- cubic Au3 Ge1 in Fm3̄m: PET-OMat-S (machine-learned potential) volume 18.2 Å³ per atom
- rhombohedral aluminum fluoride: DFT-PBE volume 11.7 Å³ per atom [expt.: volume 10.90 Å³/atom (diffraction)]
- wurtzite CdTe in P63mc, at 1.5 GPa: Stillinger-Weber (force field) volume 32.9 Å³ per atom [expt.: CdTe (F-43m) at ambient pressure: volume 34.01 Å³/atom (diffraction)]
- monoclinic Mo3 O12 W1 in Pm: rVV10 volume 12.9 Å³ per atom